Simulation summary

crystal & symmetry & system & functional & remark & result & expt. \\
\hline
B2 caesium bromide & - & - & r2SCAN+rVV10 & - & mean atomic volume 38.7 A^3/atom & - \\
Sr$_{2}$CoNCl$_{2}$ & Immm & - & r2SCAN+rVV10 & - & mean atomic volume 20.4 A^3/atom & - \\
BeZr2O2N2 & P21212 & - & diffusion Monte Carlo on cohesion (with LDA's fixed nodes) & - & diffusion Monte Carlo cohesive energy 6.80 eV/atom & - \\
NdMnSb2 & P4/nmm & - & HSE06 hybrid DFT & 4f levels left out & computed energy band gap 0.00 eV & - \\
Mn$_{7}$PoO$_{12}$ & Pmm2 & - & r2SCAN meta-GGA & - & maximum atomic magnetic moment μ$_{max}$ 3.87 Bohr magnetons; magnetization 1.59 T; magnitude of the spin polarisation of the Fermi-level density of states 100 % & - \\
Li3P & R-3m & - & LAK & - & mean atomic volume 13.8 A^3/atom & Li3P (P63/mmc): volume 14.63 Å³/atom (167 K, diffraction) \\
calcite-type AlBO3 & R-3c & - & DFT (PBE) & - & mean atomic volume 8.2 A^3/atom & volume 7.91 Å³/atom (diffraction) \\
Sr$_{2}$MnSnO$_{6}$ & R-3 & - & r2SCAN meta-GGA & - & ΔE$_{f}$ -2.52 eV/atom & - \\
GdBeB & P6$_{3}$/mmc & - & r2SCAN meta-GGA & - & D$_{calc}$ 6.72 g/cm^3; energy above the convex hull of competing phases 168 meV atom⁻¹; cohesive energy 4.85 eV/atom; total DOS at the Fermi energy 0.50 per eV per atom & - \\
TlCuMnS2 & Cc & - & r2SCAN meta-GGA & - & mean atomic volume 21.9 A^3/atom & - \\
Ca2Co2GaC & Immm & - & r2SCAN meta-GGA & - & G-modulus 35 GPa; modulus of elasticity 93 GPa & - \\
SrGaTaO$_{5}$ & C2/c & - & HSE06 hybrid DFT & - & computed direct gap E$_{g}$^dir 5.31 eV & - \\
CsNa$_{2}$BP$_{2}$ & I4/mmm & gap: HSE06, wavelength: 589, thickness: 500 & r2SCAN with independent particles and HSE06's gap & - & high-frequency dielectric constant ε$_{∞}$ in the independent-particle approximation 4.90 & - \\
TlCu(SO$_{4}$)(OH) & P2$_{1}$/m & - & constrained RPA (on PBEsol's bands without spin) & - & energy cost of moving an electron between two ions divided by the hopping broadening of its orbitals 5.32; U_cRPA/W for the frontier d states 6.08; U_cRPA (frontier d bands) 3.2 eV & - \\
Mo3Cl7 & C2/m & - & r2SCAN+U+rVV10 & - & ΔE$_{f}$ -1.05 eV/atom & - \\
LTON & I2$_{1}$2$_{1}$2$_{1}$ & - & r2SCAN meta-GGA & - & magnetic moment per atom 0.00 μB per atom & - \\